Calculated properties

At the optB88-vdW level, Rb4MoS4 in P-43m shows a harmonic mean of the directional hole effective masses of 2.075 m_e and a largest local magnetic moment (spin contribution) of 1.335 Bohr magnetons.
At the DFT (PBEsol) level, ScPb2NbO6 in Pmm2 shows an atomic volume of 13.7 Å3/atom.
At the MACE-MPA-0 (machine-learned potential) level, GaAlCO in P3m1 (+3.6% uniaxial deformation along [0001]) (remark: doubtful: it relaxed to a cell whose proportions differ from the given one's by over 8%) shows a minimum optical phonon frequency ω_min at the Γ point (imaginary modes negative) of 121.3 1/cm.
According to DFT (PBE), a sheet of Sb2S3 has a calculated bandgap of 0.72 eV.
At the Stillinger-Weber (force field) level, CdZn2S2Te in P3m1 (remark: without LO-TO splitting) shows a top zone-centre optical mode of 442 1/cm.
At the GW (G0W0@PBE) level, BaTiO3 in Amm2 (+3% uniaxial deformation along [010]) shows a calculated bandgap of 4.03 eV. Experiment gives unstrained BaTiO3 (tetragonal, P4mm) a band gap of 3.3 eV.
At the DFT-LDA level, ordered Sc0.5In0.5N in C2/m shows a calculated bandgap of 1.38 eV.
According to r2SCAN meta-GGA, CaTiO3 in R3m has a ΔHf of -3.41 eV per atom. When CaTiO3 (perovskite, Pnma) is measured, the formation enthalpy is -1661 kJ/mol, or -3.4423 eV/atom (298.15 K).
At the r2SCAN meta-GGA level, ordered Al0.5Ga0.5P in F-43m (remark: doubtful: it includes the strain energy of another functional's geometry) shows an energy difference ΔE with respect to the P-4m2 ordered configuration of -0.617 meV atom⁻¹.
According to DFT (PBE), RbInZr2O6 in I-42m (at 4 GPa) has a cell parameter a of 5.683 Å, a unit-cell edge length c of 8.290 Å, a density ρ of 5.939 g/cc and an avg. NN distance rNN of 2.185 Å.
At the PET-OMat-S (machine-learned potential) level, HfZr3C2N2 in Pmm2 shows a minimum optical phonon frequency ω_min at the Γ point (imaginary modes negative) of 121.3 1/cm.
At the PET-OMAD-S (machine-learned potential) level, NbP in I41md shows a ΔHf of -1.10 eV per atom.
At the DFT-LDA level, LaPd2P2 in I4/mmm (using the LaNi2P2 cell parameters) shows a near-Fermi-level density of states (DOS, window half-width ≈ 0.2 eV) of 0.283 states/eV per atom.
At the DFT-LDA level, anti-Ruddlesden–Popper Ca4As2O in I4/mmm shows a bulk modulus B0 of 65 GPa.
According to DFT (PBEsol), TaWN2 in Pmm2 (biaxially strained by +1% in the (010) plane, cell otherwise fixed) has a minimum optical phonon frequency ω_min at the Γ point (imaginary modes negative) of 131.7 1/cm.
At the SevenNet-0 (machine-learned potential) level, K5LiF6 in P-3m1 shows an atomic volume of 17.7 Å3/atom.
At the DFT (PBEsol) level, HfPt6Si6 in P6/mmm (at 2.5 GPa) shows a cell parameter a of 5.430 Å, a unit-cell edge length c of 7.703 Å, a density ρ of 12.81 g/cc, an avg. NN distance rNN of 2.484 Å, a shortest center-to-vertex distance in the Hf coordination polyhedron of 2.646 Å and a maximum first-shell Hf–neighbour separation r_max of 2.646 Å.
At the DFT (PBEsol) level, Fe in Fm-3m (remark: doubtful) shows a DOS at EF of 1.648 states/eV per atom and an average Fermi velocity of 3.756 10⁵ m/s.
According to r2SCAN meta-GGA, Ru3Ir in P-3m1 (+2% biaxial strain in the (11-20) plane) has an atomic volume of 14.1 Å3/atom.
According to DFT-LDA, ordered Si0.5Ge0.4Sn0.1 in R3m has a near-Fermi-level density of states (DOS, window half-width ≈ 0.2 eV) of 0.091 states/eV per atom.
At the DFT (PBE) level, FeB-type TiSi in Pnma shows a near-Fermi-level density of states (DOS, window half-width ≈ 0.2 eV) of 0.313 states/eV per atom.
According to r2SCAN meta-GGA, TiW4Ru5 in P4/mmm (+2.4% biaxial strain in the (001) plane) (remark: doubtful) has an energy difference ΔE with respect to the unstrained lattice of 21.42 meV atom⁻¹.
According to DFT (PBEsol), In4PAsSb2 in P3m1 has an atomic volume of 30.3 Å3/atom.
At the HSE06@PBE level, ordered In0.5Ga0.5N in P-4m2 (+1% uniaxial deformation along [100]) shows a calculated bandgap of 1.11 eV. Experimentally, In0.5Ga0.5N (alloy, wurtzite, P63mc) has a band gap of 1.75 eV (film, 295 K, optical absorption).